DFT results

DFT (LDA) predicts that A15 trimolybdenum silicide (lattice parameters set to Ti3Si values) (remark: without LO-TO splitting) has a highest optical phonon frequency at Γ of 326 cm^-1. r²SCANh predicts that HfGe3O8 in C2/m has a calculated E_gap of 3.69 eV. DFT-PBEsol predicts that Sr2IrCuN2 (strontium iridium copper nitride) in Pmmm (remark: without LO-TO splitting) has a highest optical phonon frequency at Γ of 871 cm^-1. PET-OMat-S (machine-learned potential) predicts that the Ag-Au-Sn compound Ag2AuSn2 in P3m1 (at 3 GPa) has a volume per atom of 21.9 Å3/atom. DFT-HSE06 gives YAl2Si2 in C2/m a N(E) within ~0.2 eV of EF of 0.493 states/eV per atom. DFT (LDA) predicts that AlSb (aluminum antimonide) in P6_3/mmc (under biaxial strain of +2% in the (0001) plane) (remark: without LO-TO splitting) has a highest optical phonon frequency at Γ of 301 cm^-1. When unstrained AlSb (F-43m) is measured, the highest zone-centre phonon is 319 cm⁻¹ (infrared reststrahlen reflectivity). DFT-r2SCAN gives GeSi2 in C2/m a B0 of 90 GPa. DFT-PBEsol predicts that Cu7Te (copper telluride) in Fm-3m (remark: without LO-TO splitting) has a highest optical phonon frequency at Γ of 236 cm^-1. HLE17 gives ScAl4Sb5 (scandium aluminum antimonide) in I-4 a hole effective mass (harmonic mean over directions) of 0.582 m_e. DFT-r2SCAN predicts that CaSnO3 in R-3 has a volume per atom of 13.4 Å3/atom. Experiment gives it a volume of 13.29 Å³/atom (diffraction). HISS predicts that the Ir-Ni-Au compound Ir4NiAu in P4/mmm has a N(E) within ~0.2 eV of EF of 0.544 states/eV per atom. DFT-PBEsol predicts that CaSc2O4 (calcium scandate) in P2_1/m has a B0 of 125 GPa.